MnLiAs (P4/nmm, no. 129) | GGA-PBE | density of states within about 0.2 eV of the Fermi level 0.451 states/eV per atom | spin polarisation near the Fermi level 6.80 % | largest spin moment on one atom 1.933 μB [experiment: MnLiAs (tetragonal, antiferromagnetic, P4/nmm): ordered moment = 3.72 μB (for Mn, 1.6 K, neutron powder diffraction)]
8H-ZnS (P63mc, no. 186), (10-10)-plane biaxial strain: +1% | Stillinger-Weber (force field) | energy relative to the unstrained cell 1.116 meV/atom | mean in-plane stress, positive in tension 0.900 GPa
Sn2HfZrO6 (P4/mmm) | LAK | calculated smallest direct gap 2.335 eV
MoO3, sheet, +0.8% biaxial strain in its plane | revPBE | electron affinity 6.42 eV
cubic perovskite ZrSrO3, at 5 GPa | GGA-PBE | volume 14.1 Å³ per atom [experiment: ZrSrO3 (Pnma) at ambient pressure: volume = 13.79 Å³/atom (diffraction)]
cubic BaTiO3 (Pm-3m) | PBEsol+U | volume 12.8 Å³ per atom [experiment: volume = 12.86 Å³/atom (diffraction)]
Cs2SeBr3I3 (R3m) | LAK (remark: doubtful: it includes the strain energy of another functional's geometry) | energy of formation -1.09 eV per atom
Co6NbGe3Si3 (P6mm, no. 183), sheared by +4.5% between the [0001] and [1-100] axes | GGA-PBEsol | mean distance to the nearest neighbour 2.332 Å | shortest distance from Nb to its first shell of neighbours 2.523 Å | longest distance from Nb to its first shell of neighbours 3.195 Å
HfCdSi2O7 (C2, no. 5), (100)-plane biaxial strain: -2.4% | GGA-PBE | mean electron mass 0.49 electron masses
Li3NaH8N4 (I-4, no. 82) | HSE06@PBE | calculated smallest direct gap 4.275 eV
AgCl (P63mc) | GGA-PBE (remark: without LO-TO splitting) | top optical phonon 192 cm⁻¹ [experiment: AgCl (Fm-3m): highest zone-centre phonon = 119 cm⁻¹ (25 K, far-infrared reflection)]
ZnMgSiO4 (Imma, no. 74), (001)-plane biaxial strain: -0.8% | GGA-PBEsol | lattice constant a 5.584 Å | lattice constant b 5.713 Å | lattice constant c 8.593 Å | density 4.404 g/cm³ | mean distance to the nearest neighbour 1.852 Å | shortest distance from Zn to its first shell of neighbours 2.024 Å
beta-HGaO2 (Pmn21), -1% biaxial strain in the (001) plane | mBJ | calculated band gap 5.66 eV [experiment: HGaO2 (α, Pnma): optical gap = 5.27 eV (direct allowed transition, sol-gel dip-coated film on quartz, UV-VIS absorption)]
Co4YLaP4 (C2/m, no. 12), +2% (001) biaxial strain, out-of-plane dimension fixed | SevenNet-0 (machine-learned potential) | energy relative to the unstrained cell 9.520 meV/atom | mean in-plane stress, positive in tension 4.926 GPa
OsRuAs4 (P2/m) | GW (G₀W₀@PBE) | calculated band gap 0.89 eV
PbTe (Cmcm, no. 63) | rev-vdW-DF2 | hole mass (harmonic mean over directions) 0.173 m_e [experiment: PbTe (halite, Fm-3m): hole mass = 0.14 m_e (density-of-states)]
Al3GaCdZnO8 (R3m, no. 160), (0001)-plane biaxial strain: -1.5% | HSE06@PBE | calculated smallest direct gap 4.608 eV
Pb7S4Se3 (R3m, no. 160) | GGA-PBE (remark: doubtful) | mean electron mass 0.14 electron masses
Sn4S2SeTe (Pm, no. 6), (001)-plane biaxial strain: -0.5% | DFT-LDA | calculated band gap 0.18 eV
rock-salt CsCl (Fm-3m) | GGA-PBE | volume 44.2 Å³ per atom [experiment: volume = 43.24 Å³/atom (diffraction)]
rhombohedral NbLiO3 (R3c, no. 161), (11-20)-plane biaxial strain: +1.5% | GGA-PBEsol | strain normal to the (11-20) plane -0.949 %
TiSrO3 (Amm2, no. 38), +2% (010) biaxial strain, out-of-plane dimension fixed | r²SCAN | energy relative to the unstrained cell 11.11 meV/atom | mean in-plane stress, positive in tension 7.337 GPa
TiTaC2 (P4/mmm) | MACE-MPA-0 (machine-learned potential) | energy of formation -0.82 eV per atom
Ni4As3Bi (Pmm2, no. 25), uniaxial strain ε = -0.5% along [100] | GGA-PBE | calculated band gap 0.00 eV